{"compound": "LiPdGa2", "space_group": "Fm-3m", "method": "PBE", "ρ [g cm⁻³]": 7.089, "nearest-neighbor distance averaged over all atoms [Å]": 2.679, "unit-cell parameter a [Å]": 6.187, "average nearest-neighbor distance at the 8-coordinate Pd site [Å]": 2.679, "experiment": "a = 6.055 Å (diffraction)"}
{"compound": "TaSnS2", "space_group": "P63/mmc", "method": "PET-MAD-S 1.6 (machine-learned potential)", "remark": "without LO-TO splitting", "highest Γ-point phonon frequency [cm-1]": 385}
{"compound": "Ta3AlC2", "space_group": "P63/mmc", "system": "+1.2% biaxial strain in the (0001) plane", "method": "r2SCAN", "ε⊥ (normal to the (0001) plane) [%]": -0.845}
{"compound": "GeTiO4", "space_group": "Cmmm", "system": "lattice parameters set to GeSiO4 values", "method": "PBE", "total (electronic + ionic) dielectric constant": 29.9}
{"compound": "Hf3Al3C5", "space_group": "P63/mmc", "system": "at 5 GPa", "method": "r2SCAN", "density of electronic states g(E) within roughly 0.4 eV on either side of the Fermi level [states/eV per atom]": 0.074}
{"compound": "Ag5Al3Sb4", "space_group": "Pmm2", "method": "PBEsol", "ρ [g cm⁻³]": 7.446, "nearest-neighbor distance averaged over all atoms [Å]": 2.845, "unit-cell parameter a [Å]": 3.981, "unit-cell parameter b [Å]": 4.002, "unit-cell parameter c [Å]": 15.50, "mean distance between the Al site and its first-shell neighbors [Å]": 3.049}
{"compound": "ZrWC2", "space_group": "P-6m2", "system": "-1.2% (0001) biaxial strain", "method": "SevenNet-l3i5 (machine-learned potential)", "average volume per atom [Å^3/atom]": 11.9}
{"compound": "SnS2", "system": "sheet, in-plane strain: +1%, biaxial", "method": "HSEsol", "calculated direct gap Eg,dir [eV]": 2.652}
{"compound": "Zr2GeO6", "space_group": "P-3m1", "method": "rigid-ion Morse (force field)", "compression modulus [GPa]": 290}
{"compound": "AgBiS2", "space_group": "R-3m", "system": "uniaxial strain ∥ [11-20]: +2.4%", "method": "PBEsol", "lowest optical-branch frequency at the BZ center (negative for an imaginary mode) [cm-1]": 64.04}
{"compound": "Pb2ZrTiO6", "space_group": "Fm-3m", "method": "PBEsol", "remark": "doubtful: the cell is unstable against strain in DFT", "single-crystal elastic constant C11 [GPa]": 321.2, "single-crystal elastic constant C12 [GPa]": 109.7, "single-crystal elastic constant C44 [GPa]": -8.81}
{"compound": "Al3NPAs", "space_group": "P3m1", "system": "uniaxial strain ∥ [0001]: +1.5%", "method": "MACE-MPA-0 (machine-learned potential)", "strain energy [meV/atom]": 2.086, "uniaxial stress (+ tensile, − compressive) [GPa]": 2.493}
{"compound": "PbSiGe2", "space_group": "Pmm2", "method": "RPBE", "heat of formation [eV/atom]": 0.22}
{"compound": "Y3In3AlGaN8", "space_group": "Cm", "method": "LDA", "calculated direct gap Eg,dir [eV]": 1.210}
{"compound": "Li8VO6", "space_group": "R-3", "system": "+2.25% (0001) biaxial strain", "method": "PBEsol", "maximum local spin moment [μ_B]": 0.809, "strain energy [meV/atom]": 5.553, "⟨σ∥⟩ (tension positive) [GPa]": 4.749}
{"compound": "ThRh2", "space_group": "P63/mmc", "method": "r2SCAN", "remark": "without LO-TO splitting", "highest Γ-point phonon frequency [cm-1]": 146}